Simulation summary

* β-mercury(II) sulfide: DFT (LDA) volume per atom 24.7 Å^3/atom; vs experiment: volume = 25.05 Å³/atom (diffraction)
* cubic hafnium dioxide: DFT (PBE) static εr 40.6; vs experiment: static permittivity = 22 (single crystal, 298 K, stabilized with 15% yttria)
* Bi₂RuFeO₆ (R3), (0001)-plane biaxial strain: +0.8%: DFT (PBE) calculated band gap 0.00 eV
* Mn₃Co₃GaSn (P4mm): SevenNet-l3i5 (machine-learned potential) (remark: without LO-TO splitting) highest optical phonon frequency at Γ 311 1/cm